DFT results

Au₂Ti in I4/mmm, #139 by PBEsol+DMFT → highest long-lived on-site d-electron moment in the paramagnetic (PM) phase 0.410 μB, largest instantaneous d-shell moment m_inst 1.686 μB
CuInPd₂Sc₄ in R3̄m, #166 by MACE-MPA-0 (machine-learned potential) (remark: without LO-TO splitting) → highest phonon wavenumber at q = 0 (without LO–TO splitting) 186 cm⁻¹
NbScSi(100) surface in P4/nmm, #129, 7.7 Å film by DFT-PBEsol → electronic DOS in a window of about ±0.2 eV centered on the Fermi energy 1.121 states/eV per atom
B₄Nb₂Sc in Immm, #71 by PET-OMAD-S (machine-learned potential) → softest optical mode frequency at q = 0 (negative if unstable) 170.0 cm⁻¹
Ba₃O₉PbZr₂ in P3̄m1, #164 by DFT-PBEsol → K_0 149 GPa
CoMn₃Si₂V₂ in R3m, #160, neutral vacancy on the Mn sublattice (site 1 of 3), 32-atom cell by DFT-PBEsol → electronic DOS in a window of about ±0.4 eV centered on the Fermi energy 0.565 states/eV per atom
Fe₂S₄V in Cm, #8 by DFT-r2SCAN (remark: doubtful: a missing or small moment may come from starting with too little spin, or none) → avg. distance from V to its 6 NNs 2.370 Å, avg. distance from Fe to its 6 NNs 2.301 Å
Ba4Ag2O in P21/m, neutral Ag vacancy (site 1 of 2), 28-atom cell, from the pure elements by PET-OMat-S (machine-learned potential) → formation energy 0.55 eV
MnFeCu4Ga6 in I4/mmm by DFT-PBEsol → ρ 8.552 g/cm3, average nearest-neighbor distance ⟨d_NN⟩ 2.523 Å, a 4.163 Å, lattice constant c 17.55 Å, avg. distance from Fe to its 8 NNs 2.473 Å, avg. distance from Mn to its 8 NNs 2.473 Å
Cu₂InO₄Sc in C2/m, #12, Ni at the Cu position (site 2 of 3), 1 in 8 by DFT-PBEsol → substitution energy 0.93 eV
Ga₆NTa₁₀ in P3̄1m, #162, Al at the Ga position, 1 in 12 by PET-OMAD-S (machine-learned potential) → substitution energy 0.21 eV
ordered HgS₀.₁₂₅Te₀.₈₇₅ in Fmm2, #42, neutral Hg self-interstitial, 32-atom cell by r2SCAN0 → calculated width of the largest electronic gap close to E_F 1.140 eV, calculated E_LUMO − E_HOMO 1.140 eV
NiPd₂(100) surface in I4/mmm, #139, 4.1 Å film by HSEsol (remark: doubtful: it includes the strain energy of another functional's geometry) → surface energy 1.82 J/m²
ClH₂LuO₂(010) surface in P2₁/m, #11, 6.9 Å film by SCAN+rVV10 → IP 7.53 eV
Sn2S2SeTe in Pm, sheet, 1 layer by HSE06+D3(BJ) → calculated direct band gap 0.630 eV
GaPd₉Zr₂ in P4/mmm, #123, Hf at the Zr position, 1 in 4 by DFT-r2SCAN → electronic DOS in a window of about ±0.4 eV centered on the Fermi energy 0.305 states/eV per atom
Pb₃S₄Sr in Cmmm, #65, P at the S position (next to 5 Pb and 1 Sr), 1 in 16 by vdW-DF2 → calculated width of the largest electronic gap close to E_F 0.889 eV, calculated E_LUMO − E_HOMO 0.000 eV
Ag3VTe4 in Pmn21 by PBEsol+DMFT → highest long-lived on-site d-electron moment in the paramagnetic (PM) phase 0.189 μB, largest instantaneous d-shell moment m_inst 1.939 μB
Ir₂Nb₄VZr in P4̄m2, #115 by DFT-PBEsol → formation energy -0.41 eV atom⁻¹
Ti3IrCo2 in P-3m1, (10-10) surface, 3.7 Å film by DFT-PBEsol → vacuum work function 3.87 eV
ScAg2Sb in P4/mmm, Ta substituting for Sc, 1 in 8 by DFT-HSE06 → electronic DOS in a window of about ±0.4 eV centered on the Fermi energy 0.261 states/eV per atom
Ni₃O₄ in Cmmm, #65 by DFT (LDA) (remark: not the ground state; doubtful) → electronic DOS in a window of about ±0.4 eV centered on the Fermi energy 0.786 states/eV per atom
Ni₃Rh in Pm3̄m, #221 by DFT-PBEsol → a 3.563 Å, ρ 10.24 g/cm3, average nearest-neighbor distance ⟨d_NN⟩ 2.519 Å, shortest interatomic distance 2.519 Å
Ca₃Mg₇Zn₂ in C2/m, #12, neutral H at an interstitial site, 36-atom cell, from the pure elements by BEEF-vdW (remark: doubtful: it includes the strain energy of another functional's geometry) → formation energy -0.08 eV
CuPSiZr in P4/nmm, #129 by DFT-r2SCAN → a 3.578 Å, lattice constant c 9.505 Å; vs experiment: a = 3.567, c = 9.447 Å
Al₄HfNi₂Y(010) surface in Amm2, #38, 6.1 Å film by r2SCAN+rVV10 → electronic DOS in a window of about ±0.2 eV centered on the Fermi energy 0.723 states/eV per atom
Ga₄MgYb(112̄0) surface in P6̄m2, #187, 8.7 Å film by DFT-r2SCAN → average nearest-neighbor distance ⟨d_NN⟩ 2.705 Å, vertical distance between the film's topmost and bottommost nuclei 7.050 Å, shortest interatomic distance 2.588 Å
BiClMnS₂ in Pnma, #62 by DFT-HSE06 (remark: not the ground state) → mean atomic volume 23.1 Å³/atom; vs experiment: volume = 22.68 Å³/atom (diffraction)
TaCo5 in Cmmm, (100) surface, 5.3 Å film by DFT-PBEsol → vacuum work function 4.69 eV
BaSe₃ in Pc, #7, neutral vacancy on the Se sublattice (site 1 of 3), 32-atom cell by DFT-HSE06 → calculated width of the largest electronic gap close to E_F 1.591 eV, calculated E_LUMO − E_HOMO 1.591 eV; vs experiment: undoped BaSe3 (P-421m): band gap = 1.6 eV (powder, optical absorption edge)
NaInSi2O6 in C2/c, (001) surface, 5.1 Å film by DFT-HSE06 → surface energy 1.29 J/m²
AgBiSn(112̄0) surface in R3̄m, #166, 9.0 Å film by r2SCAN+SOC → vacuum work function 4.42 eV